Computed values

With PET-OMAD-S+D3(BJ) (machine-learned potential), we obtain for gamma-GaSe a V/N of 23 Å3/atom. Experimentally, GaSe (P63/mmc) has a volume of 24.13 Å³/atom (diffraction).
With PET-MAD-S 1.6 (machine-learned potential), we obtain for zinc-blende SiGe (F-43m) (+3.6% biaxial strain in the (110) plane) a V/N of 23 Å3/atom.
Calculations on cubic Ru4NbTi (F-43m) with MACE-MPA-0 (machine-learned potential) yield a V/N of 15 Å3/atom.
With DFT-LDA, we obtain for SiC (Cm) a V/N of 10 Å3/atom. In experiments on SiC (R3m), the volume is 10.35 Å³/atom (diffraction).
Calculations on trigonal Al2NP (P3m1) (-2% (0001) biaxial strain) with AM05 yield a V/N of 15 Å3/atom.
Calculations on cubic PbAu3 (Fm-3m) with DFT (r2SCAN) yield a V/N of 20 Å3/atom.
Calculations on Hf3TiN4 (Pm-3m) with DFT (PBEsol) yield a V/N of 11 Å3/atom.
Calculations on NiAs-type MoN with DFT (PBEsol) yield a V/N of 10 Å3/atom. Experiment gives MoN (P63mc) a volume of 10.01 Å³/atom (diffraction).
With PET-OMat-S (machine-learned potential), we obtain for thortveitite-type In2Ge2O7 a V/N of 13 Å3/atom. Experimentally, it has a volume of 12.54 Å³/atom (diffraction).
With DFT (PBE), we obtain for BaCdF2Cl2 (R-3m) a V/N of 26 Å3/atom.
Calculations on hexagonal CuMgO2 (P-6m2) with DFT (PBEsol) yield a V/N of 11 Å3/atom.
With MACE-MPA-0 (machine-learned potential), we obtain for rhombohedral KSbO2 (R-3m) a V/N of 17 Å3/atom.